[HSE] AgSnF7 (P-1, #2): computed band gap Eg = 3.2 eV
[r²SCAN] NiAsSe (P2_13, #198): computed band gap Eg = 0.0 eV
[r²SCAN+rVV10] Li3AgRe4O8F16 (Pmm2, #25): computed band gap Eg = 0.9 eV
[r²SCAN] LaCo3 (R-3m, #166): computed band gap Eg = 0.0 eV
[HSE] WTeSe (P-3m1, #164): computed band gap Eg = 1.0 eV
[r²SCAN] AcPdN (P42/mmc): computed band gap Eg = 0.0 eV
[evGW0] B1 BaS: computed band gap Eg = 4.0 eV; vs experiment: optical gap 3.88 eV (at an unstated temperature)
[HSE] CaAl2S4 (Fd-3m, #227): computed band gap Eg = 3.5 eV; vs experiment: CaAl2S4 (Fddd): optical gap 4.83 eV (at 13 K, by optical absorption, on a single crystal)
[DD-RSH-CAM with spin-orbit coupling] Ag3AsS4 (Pmn2_1, #31): computed band gap Eg = 2.0 eV
[DD-r²SCANH with spin-orbit coupling] YOBr (P4/nmm, #129): computed band gap Eg = 6.8 eV
[r²SCAN+rVV10] RbC2 (P6_3/mmc, #194): computed band gap Eg = 0.0 eV
[r²SCAN] SrSnSe2 (Pmn2_1, #31): computed band gap Eg = 0.9 eV
[rev-vdW-DF2] Cs5PtTe (R3m, #160): computed band gap Eg = 0.0 eV
[r²SCAN] KVO3 (Pbcm, #57): computed band gap Eg = 3.4 eV; vs experiment: band gap 3.1 eV (powder, 295 K, diffuse reflectance)
[r²SCAN] BaCeN2 (R-3m, #166): computed band gap Eg = 0.5 eV
[an optimally tuned hybrid] vacancy-ordered double perovskite K2TiCl6: computed band gap Eg = 5.1 eV
[HSE] PrOS (Cmce, #64) (remark: 4f levels left out): computed band gap Eg = 2.4 eV
[HSE] NaCuTe (P4/nmm): computed band gap Eg = 1.7 eV
[r²SCAN+rVV10] Tl2CaF4 (I4/mmm, #139): computed band gap Eg = 3.5 eV
[HSE] sulvanite Cu3VS4 (P-43m, #215): computed band gap Eg = 2.0 eV; vs experiment: band gap 1.55 eV (powder, optical spectroscopy)
[HSE06+D3] CaSnI4 (C2/m): computed band gap Eg = 2.7 eV
[r²SCAN] LaLu2Cu3Si3 (P-6m2): computed band gap Eg = 0.0 eV
[HSE] PbThTe3 (Pnma): computed band gap Eg = 1.7 eV
[HSE] Na4MgHgF8 (Immm, #71): computed band gap Eg = 5.0 eV
[GW (G0W0 from r²SCAN)] Nb3Os2CuSn3 (Cc, #9), start: r²SCAN: computed band gap Eg = 0.8 eV
[r²SCAN] YCu3As2 (P-3m1, #164): computed band gap Eg = 0.0 eV
[DD-r²SCANH] chalcopyrite BeSiN2 (I-42d, #122): computed band gap Eg = 5.9 eV
[HSE] CsAu3S2 (P-3m1, #164): computed band gap Eg = 2.6 eV
[r²SCAN] BaAcGaO4 (I4mm, #107): computed band gap Eg = 3.5 eV
[r²SCAN] LaIrP (I41md): computed band gap Eg = 0.0 eV; vs experiment: band gap 0 eV (a metal, no gap)
[HSE] Ba3Mg6Bi5Sb (P31m, #157): computed band gap Eg = 1.2 eV
[HSE] Tl2ZnI4 (P2_1/m, #11): computed band gap Eg = 3.5 eV